Simulation summary

According to PBEsol, In$_6$As$_5$N (space group #157) (-1% biaxial strain in the (10-10) plane) (remark: without LO-TO splitting) has a highest Γ-point phonon frequency of 489 cm-1. At the PBEsol+DMFT level, TaFeIr2 (space group I-4m2) (remark: not the ground state) shows a calculated band gap of 0.00 eV. According to PET-OMAD-S (machine-learned potential), In$_4$N$_2$AsSb (space group #25) has a B$_0$ of 75 GPa. According to PET-OMAD-S (machine-learned potential), Cs$_2$ZrCl$_6$ (space group #164) (+0.5% uniaxial strain along [1-100]) has a lowest zone-center optical phonon frequency (negative if imaginary) of 41.69 cm-1. According to r2SCAN+D3(BJ), Bi$_2$Te$_2$Se (space group #11) (remark: doubtful: it includes the strain energy of another functional's geometry) has a ΔE$_f$ of -0.25 eV atom⁻¹. Experiment gives Bi2Te2Se (R-3m) a formation enthalpy of -102 kJ/mol (at 298 K, by electromotive force measurements). At the LDA level, Y$_2$BiSbSe$_6$ (space group #6) shows a conduction-band effective mass of 0.59 m₀. At the r2SCAN+D3(BJ) level, ordered K$_{0.5}$Rb$_{0.5}$AlS$_2$ (space group #6) (remark: doubtful: it relaxed to a cell whose proportions differ from the given one's by over 8%) shows an average volume per atom of 28.2 Å3/atom. At the PBEsol+U level, BaZnBO$_3$F (space group #174) shows a calculated direct gap E$_g$,dir of 4.524 eV. At the r2SCAN level, Ga$_3$BN$_3$As (space group #156) shows a density ρ of 5.812 g cm⁻³, a mean nearest-neighbour distance of 1.870 Å, a unit-cell edge length a of 3.229 Å, a unit cell dimension c of 10.66 Å and an average distance from the B site to the atoms in its nearest-neighbour shell of 1.583 Å. According to HSE06, Mg$_3$S$_2$Se (space group #71) has a calculated band gap of 3.21 eV. At the r2SCAN+rVV10 level, Mo$_3$SSe$_5$ (space group #156) (remark: without LO-TO splitting) shows a highest Γ-point phonon frequency of 378 cm-1. At the optB88-vdW+U level, SrTiO$_3$ (space group #148) (+3% biaxial strain in the (10-10) plane, other dimensions held) shows a calculated direct gap E$_g$,dir of 3.947 eV. Experiment gives unstrained SrTiO3 (Pm-3m) a smallest direct gap of 3.74 eV (photoelectrolysis quantum efficiency). At the PET-OMAD-S (machine-learned potential) level, ordered Nb$_{0.5}$Ta$_{0.5}$Al$_3$ (space group #12) shows a B$_0$ of 119 GPa. According to r2SCAN, BaS$_3$ (space group #12) (on the lattice of BaSe3) has a mean nearest-neighbour distance of 2.675 Å and an average distance from the S site to the atoms in its nearest-neighbour shell of 2.522 Å. According to PBEsol, ordered Sr$_3$Si$_{0.5}$Ge$_{0.5}$O (space group #44) (at 0.5 GPa) has an average volume per atom of 24.7 Å3/atom. At the WC level, Mg$_3$CuZn$_2$ (space group #123) shows a near-Fermi-level density of states (DOS, window half-width ≈ 0.2 eV) of 0.307 states/eV per atom, an unscreened plasma energy averaged over polarisation directions of 8.385 eV, an intraband plasma frequency ω$_p$ (E ∥ ab) of 8.330 eV, an intraband plasma energy for polarisation parallel to the c axis of 8.495 eV, an orientation-averaged ρλ product of 8.630 10⁻¹⁶ Ω m² and a ρ$_{0λ}$ within the basal plane of 8.669 10⁻¹⁶ Ω m². According to PBEsol, LuMnNiGe$_2$ (space group #119) has a calculated band gap of 0.00 eV. According to HSE06, SiO$_2$ (space group #141) has a calculated direct gap E$_g$,dir of 9.153 eV. As measured, SiO2 (P42/mnm) has an optical gap of 8.75 eV (single crystal, 290 K, optical absorption threshold). At the LDA level, V$_7$Cr (space group #139) (+1.5% biaxial strain in the (001) plane) shows a near-Fermi-level density of states (DOS, window half-width ≈ 0.2 eV) of 1.643 states/eV per atom. At the PBEsol level, VS (space group P-6m2) shows a ΔE$_f$ of -1.05 eV atom⁻¹. When VS (B8, P63/mmc) is measured, the formation enthalpy is -188 kJ/mol (298 K). At the r2SCAN level, Ga$_7$NP$_6$ (space group #119) shows a density ρ of 4.348 g cm⁻³, a mean nearest-neighbour distance of 2.288 Å, a unit-cell edge length a of 3.771 Å, a unit cell dimension c of 36.96 Å and an avg. NN distance at the P site (4 neighbors) of 2.338 Å. According to SCAN+rVV10, Ag (+1.5% biaxial strain in the (111) plane) has a ρ$_{0λ}$ within the basal plane of 8.681 10⁻¹⁶ Ω m² and a product of resistivity and electron mean free path along the c direction of 8.439 10⁻¹⁶ Ω m². According to PBEsol, tetragonal zircon BiVO4 (space group I41/amd) (remark: without LO-TO splitting) has a highest Γ-point phonon frequency of 861 cm-1. Experimentally, it has a highest zone-centre phonon of 858 cm⁻¹ (Raman). According to r2SCAN, Ni$_2$AgCuIn$_2$ (space group #156) (-2% biaxial strain in the (11-20) plane) (remark: doubtful) has an E$_{strained}$ − E$_{unstrained}$ of 7.075 meV per atom.